First-principles data

Within DFT-LDA, the (110) facet of orthorhombic Au1 Ir1 Ni2 in Pmmm, orthorhombic (4.3 Å film) (remark: doubtful) is found to have an E<sub>vac</sub> − E<sub>F</sub> of 5.55 eV. The (010) facet of monoclinic Hg2 S1 Se2 Zn1 in Cm, monoclinic (8.5 Å film) was studied in SevenNet-l3i5 (machine-learned potential), where its γ<sub>surf</sub> equals 0.18 J m⁻². Within PET-OMat-S (machine-learned potential), Ag3Rh in Pm-3m is found to have a mean atomic volume of 16.8 Å³/atom. The (100) facet of orthorhombic Ga1 Pt2 Sb1 in Pmn2<sub>1</sub>, orthorhombic (7.6 Å film) was studied in PET-MAD-S 1.6 (machine-learned potential), where its γ<sub>surf</sub> equals 1.08 J m⁻². Within DFT (PBE), SnGe3S2Te2 in Pm (remark: doubtful) is found to have a one-third of the trace of the high-frequency dielectric tensor of 24.04 and a n<sub>∞</sub> (orientational average) of 4.903. A neutral Ti vacancy in Ti2CSn MAX phase in P63/mmc (32-atom cell) was studied in LAK, where its density of states within about 0.4 eV of the Fermi energy equals 0.364 states/eV per atom. Within DFT (PBE), S substituting for Br in CsK3Br4 in Im-3m (1 in 16) is found to have a net magnetic moment of the simulation cell (spin only) of 1 μ_B and a largest atomic spin magnetic moment of 0.431 μ_B. ReO3-type MoO<sub>3</sub> in Pm-3m, cubic was studied in DFT (PBEsol), where its lattice parameter a equals 3.788 Å. Within DFT (PBEsol), cubic Co in Fm-3m, cubic is found to have a magnetic moment per atom of 1.63 μB per atom. As measured, it has a net moment of 1.75 μB/atom (extrapolated to 0 K, by extrapolation from cubic alloys). The (110) facet of tetragonal Ca1 Cr1 O4 in I4<sub>1</sub>/amd, tetragonal (7.8 Å film) was studied in WC (remark: doubtful), where its γ<sub>surf</sub> equals 0.51 J m⁻². Within PET-MAD-S 1.6 (machine-learned potential), ThCr2Si2-type BaRh<sub>2</sub>As<sub>2</sub> is found to have a heat of formation of -0.95 eV atom⁻¹. The point defect Mo<sub>Zr</sub> in rhombohedral C5 Ta4 Zr1 in R-3m, rhombohedral (1 in 4) was studied in rev-vdW-DF2 (remark: doubtful), where its density of states within about 0.4 eV of the Fermi energy equals 0.304 states/eV per atom. The neutral point defect V<sub>Bi</sub> in rhombohedral Bi2 Ge1 Te4 in R-3m, rhombohedral (28-atom cell) was studied in rev-vdW-DF2, where its average outward breathing displacement of the defect's nearest neighbours equals -0.039 Å and its maximum atomic displacement in the host lattice equals 0.253 Å. monoclinic Al6 N8 Si1 Zn1 in Pm, monoclinic was studied in HSE06@PBE, where its calculated maximum bandgap in the neighbourhood of the Fermi energy equals 4.834 eV and its calculated energy separation between the highest filled and lowest empty states equals 4.834 eV. monoclinic C1 Ge3 Si3 in Cm, monoclinic was studied in PBE+D3, where its density of states within about 0.4 eV of the Fermi energy equals 0.067 states/eV per atom. A neutral Se vacancy (next to 3 Bi) in a sheet of Bi3SbSe3Te3 (20-atom cell) was studied in RPBE, where its VBM depth below vacuum equals 4.84 eV.